Sb$_{2}$Se$_{2}$Te [#166], +3% biaxial strain in the (0001) plane / LDA / cell volume per atom 28 Å3/atom [lab value: unstrained Sb2Se2Te (R3m): volume = 28.79 Å³/atom (diffraction)]
cubic zirconia / PBE / m$_{h}$* (harmonic average over directions) 0.712 m₀
Ni$_{2}$CuSn [#25] / PBEsol / electronic DOS in a window of about ±0.2 eV centered on the Fermi energy 0.569 states/eV per atom
Hf$_{2}$Zr$_{3}$O$_{10}$ [#166], at 8 GPa / LAK / computed lowest direct band-gap energy E$_{dir}$ 4.401 eV
rock-salt HfN [Fm-3m] / TPSS (remark: without LO-TO splitting) / highest optical phonon frequency at Γ 508 cm^-1
tantalum pentoxide [#65], +1% biaxial strain in the (001) plane, other dimensions held / PET-OMat-S+D3(BJ) (machine-learned potential) / total energy per atom referenced to zero strain 4.890 meV/atom / mean in-plane normal stress in the tension-positive convention 5.445 GPa
InS [Fm-3m] / SevenNet-l3i5 (machine-learned potential) / G$_{Hill}$ 18.58 GPa / Hill Young's modulus E$_{H}$ 49.29 GPa / stiffness matrix element C11 94.58 GPa / stiffness matrix element C12 23.63 GPa / stiffness matrix element C44 11.68 GPa / Poisson's ratio (Voigt–Reuss–Hill average) 0.326
HfNbWC$_{3}$ [#156] / WC (remark: doubtful: it includes the strain energy of another functional's geometry) / ΔE$_{f}$ -0.5 eV/atom
GeSi$_{7}$ [#8] / GFN1-xTB (tight binding) / frequency of the lowest Γ-point optical mode (negative values denote imaginary frequencies) 81.74 cm^-1
CoPtPdNi [Pmmm] / EAM (force field) / bulk elastic modulus 209 GPa
LaAlTa$_{2}$O$_{8}$ [#3] / PBE / cell volume per atom 12 Å3/atom
SnSi4C5 [I-4m2], +3% biaxial strain in the (100) plane, other dimensions held / PBEsol / average distance from each atom to its closest neighbor 1.953 Å / minimum first-shell distance around Sn 2.154 Å / longest Sn–X distance (X = first-shell neighbor) 2.167 Å
Ge$_{2}$N$_{2}$O [#36] / PBEsol / cell volume per atom 14 Å3/atom [lab value: volume = 13.68 Å³/atom (diffraction)]
gallium(II) sulfide [#166], -3% uniaxial strain along [1-100] / PET-MAD-S 1.6+D3(BJ) (machine-learned potential) / cell volume per atom 21 Å3/atom [lab value: unstrained GaS (P63/mmc): volume = 21.57 Å³/atom (diffraction)]
tetragonal barium titanate, +0.75% biaxial strain in the (001) plane / PBE / strain along the (001) plane normal -1.246 %
TaNb$_{3}$AsP$_{3}$ [#25] / revTPSS (remark: doubtful: it includes the strain energy of another functional's geometry) / ΔE$_{f}$ -1.0 eV/atom